{"compound": "trigonal Zn3HgCd2S6", "space_group": "P3m1, No. 156", "method": "MACE-MPA-0+D3(BJ) (machine-learned potential)", "volume [Å³/atom]": 22.4}
{"compound": "rhombohedral BiTi2LaO6", "space_group": "R32, No. 155", "system": "+1.6% biaxial strain parallel to (0001)", "method": "SevenNet-l3i5 (machine-learned potential)", "volume [Å³/atom]": 12.6}
{"compound": "marcasite FeS2", "space_group": "Pnnm, No. 58", "method": "DFT (r2SCAN)", "volume [Å³/atom]": 13.5, "experiment": "volume 13.61 Å³/atom (diffraction)"}
{"compound": "alpha-BeCl2", "space_group": "Ibam", "method": "r²SCAN+D3(BJ)", "volume [Å³/atom]": 21.6, "experiment": "volume 22.58 Å³/atom (diffraction)"}
{"compound": "tetragonal Al3Ru2", "space_group": "I4/mmm, No. 139", "method": "DFT-PBE", "volume [Å³/atom]": 13.8}
{"compound": "hexagonal Ti2CN", "space_group": "P-6m2, No. 187", "method": "DFT-PBE", "volume [Å³/atom]": 11.6}
{"compound": "orthorhombic TaVGe4", "space_group": "Pmc21, No. 26", "system": "+1% axial strain in the [001] direction", "method": "DFT-PBEsol", "volume [Å³/atom]": 15.9}
{"compound": "orthorhombic PdCoSbAs", "space_group": "Pmm2, No. 25", "system": "-2.4% biaxial strain parallel to (001)", "method": "DFT (r2SCAN)", "volume [Å³/atom]": 16.7}
{"compound": "ZrCuSi2", "space_group": "P4/nmm", "system": "-1% biaxial strain in the (001) plane", "method": "DFT (r2SCAN)", "volume [Å³/atom]": 15.3}
{"compound": "TiTa3Nb2C3", "space_group": "Cm", "system": "+2% biaxial strain in the (001) plane", "method": "DFT (r2SCAN)", "volume [Å³/atom]": 14.2}
{"compound": "monoclinic AlGaInP3", "space_group": "Cm, No. 8", "method": "DFT (r2SCAN)", "volume [Å³/atom]": 22.1}
{"compound": "K3TaNb2O9", "space_group": "Amm2", "system": "+4.5% biaxial strain in the (100) plane", "method": "MACE-MPA-0 (machine-learned potential)", "volume [Å³/atom]": 14.4}
{"compound": "orthorhombic InSc3YN5", "space_group": "Imm2, No. 44", "system": "under 15 GPa", "method": "DFT-PBEsol", "volume [Å³/atom]": 11.3}
{"compound": "tetragonal Co2Al2WTi", "space_group": "P-4m2, No. 115", "method": "EAM (force field)", "volume [Å³/atom]": 14.6}
{"compound": "monoclinic ordered Ta0.25Nb0.75C", "space_group": "C2/m, No. 12", "method": "DFT-PBE", "volume [Å³/atom]": 11.3}
{"compound": "monoclinic VTa3O10", "space_group": "Pm, No. 6", "method": "PET-MAD-S 1.6 (machine-learned potential)", "volume [Å³/atom]": 13.4}
{"compound": "trigonal ordered MgS0.5Se0.5", "space_group": "P3m1, No. 156", "method": "PET-OMat-S (machine-learned potential)", "volume [Å³/atom]": 25.0}
{"compound": "Si3Ge5", "space_group": "Pmm2", "system": "+0.75% biaxial strain in the (100) plane", "method": "DFT-PBEsol", "volume [Å³/atom]": 22.1}
{"compound": "SiGe", "space_group": "P63/mmc", "method": "GFN1-xTB (tight binding)", "volume [Å³/atom]": 18.6}
{"compound": "tetragonal Nb2CaBaO6", "space_group": "P4/mmm, No. 123", "system": "+2.25% axial strain in the [100] direction", "method": "DFT (r2SCAN)", "volume [Å³/atom]": 13.4}
{"compound": "tetragonal Co6NbW", "space_group": "P4/mmm, No. 123", "method": "DFT-PBEsol", "volume [Å³/atom]": 11.3}
{"compound": "rhombohedral HfBaS2", "space_group": "R3m, No. 160", "method": "DFT-PBEsol", "volume [Å³/atom]": 29.6}
{"compound": "L11 CuPt", "space_group": "R-3m, No. 166", "method": "DFT-PBE", "volume [Å³/atom]": 14.0}
{"compound": "monoclinic Mo2WNb", "space_group": "P2/m, No. 10", "system": "+1% biaxial strain parallel to (001)", "method": "revTPSS", "volume [Å³/atom]": 16.2}